Calculated properties

Calculations on hexagonal close-packed Zn with r2SCAN meta-GGA yield a ρ$_{0λ}$ within the basal plane of 10.30 10⁻¹⁶ Ω m² and a ρλ along the c-axis of 8.326 10⁻¹⁶ Ω m². With HSE06 hybrid DFT, we obtain for B3 AlAs a theoretical E$_{g}$ of 2.3 eV. In experiments on it, the band gap is 2.17 eV (300 K). With r2SCAN meta-GGA, we obtain for Ni$_{3}$Y$_{2}$S$_{2}$ (R$\bar{3}$m, No. 166) (fixed Ni$_{3}$In$_{2}$S$_{2}$ cell) a DOS near E$_{F}$ (about ±0.2 eV) of 0.380 states/eV per atom. Calculations on WV$_{2}$ (Fd$\bar{3}$m, No. 227) with PET-MAD-S 1.6 (machine-learned potential) yield a wavenumber of the lowest-lying optical phonon at the Brillouin zone centre (negative if imaginary) of 126.3 cm-1. Calculations on ZnSiN2 (P3m1) (at 1.5 GPa) with DFT-LDA yield a conduction-band effective mass of 0.26 m₀. With PET-MAD-S 1.6+D3(BJ) (machine-learned potential), we obtain for MgHgS2 (P-4m2) (-3% uniaxial strain along [001], other dimensions held) a strain energy per atom of 4.382 meV atom⁻¹ and a uniaxial stress (tension positive) of -1.982 GPa. Calculations on Ta$_{2}$RuAl (I4/mmm, No. 139) with PET-OMAD-S (machine-learned potential) (remark: doubtful: it relaxed to a cell whose proportions differ from the given one's by over 8%) yield a wavenumber of the lowest-lying optical phonon at the Brillouin zone centre (negative if imaginary) of 102.7 cm-1. Calculations on RbKF2 (P4/mmm) with DFT (PBEsol) yield a ρ$_{calc}$ of 3.306 g/cc, an average nearest-neighbor distance of 2.732 Å, an average distance between K and its 6 nearest neighbours of 2.733 Å and an average distance between Rb and its 6 nearest neighbours of 2.733 Å. With PBEsol on HSE06 bands with spin–orbit coupling, we obtain for GaBNP (P3m1) (+2.4% biaxial strain in the (0001) plane) a 300 K electron mobility averaged over x, y and z of 878.9 cm² V⁻¹ s⁻¹, an electron mobility at 300 K averaged over directions in the strained plane of 784.5 cm² V⁻¹ s⁻¹, an out-of-plane electron mobility at 300 K under in-plane strain of 1068 cm² V⁻¹ s⁻¹, a directionally averaged hole mobility at 300 K of 173.7 cm² V⁻¹ s⁻¹, an average μ$_{h}$ in the strain plane at 300 K of 223.7 cm² V⁻¹ s⁻¹ and an out-of-plane hole mobility at 300 K (normal to the strain plane) of 73.71 cm² V⁻¹ s⁻¹. With DFT (PBE), we obtain for MgZn$_{2}$Se$_{2}$Te (P3m1, No. 156) a mean atomic volume of 27 Å³/atom. Calculations on InGaN$_{2}$ (R$\bar{3}$m, No. 166) with HSE06@PBE yield a theoretical E$_{g}$ of 1.6 eV. In experiments on In0.5Ga0.5N (alloy, wurtzite, P63mc), the band gap is 1.75 eV (film, 295 K, optical absorption). Calculations on B1 HfC (-1% isotropic strain within the (001) plane) with r2SCAN meta-GGA yield a DOS near E$_{F}$ (about ±0.2 eV) of 0.122 states/eV per atom, a strain energy per atom of 4.647 meV atom⁻¹ and an average of the two in-plane principal stresses (tension taken as positive) of -6.134 GPa.